Crystal  Symmetry  System  Functional  Remark  Result  measured
ordered Zr2CSe0.5S0.5  P-6m2, hexagonal  1 + 1 superlattice  r²SCAN  -  volume 16.0 A^3/atom  -
Ir4NiCu3  P2  -  MACE-MPA-0 (machine-learned potential)  -  isotropic shear modulus μ (Hill approximation) 90.92 GPa; E_Hill 242.2 GPa; highest Γ-point phonon frequency of the simulation cell 214.2 cm^-1; ν (Hill average) 0.332; polycrystalline longitudinal sound velocity 4.760 km s⁻¹; transverse elastic wave velocity in the polycrystal 2.386 km s⁻¹  -
hcp Ir  -  -  r²SCAN  -  calculated band gap E_g 0.00 eV  Ir (Fm-3m): band gap = 0 eV (a metal, no gap)
ordered Si0.5Ge0.5  I-4m2, tetragonal  3 + 3 superlattice  GGA-PBE  -  volume 22.0 A^3/atom  -
ordered In0.5Ga0.5Se  -  two-dimensional structure, two layers, turned 180°, Se over Ga  PBE+D3(BJ)  doubtful  valence band maximum below the vacuum level 5.38 eV  -
Hf3O  P6322, hexagonal  -  SevenNet-l3i5 (machine-learned potential)  -  volume 17.5 A^3/atom  -
In3PAs2  Imm2, orthorhombic  -  GGA-PBEsol  doubtful  Debye temperature from elastic constants 249.6 K  -
WS2  -  two-dimensional structure, two layers, turned 180°, S over W  HSE  -  valence band maximum below the vacuum level 5.70 eV  -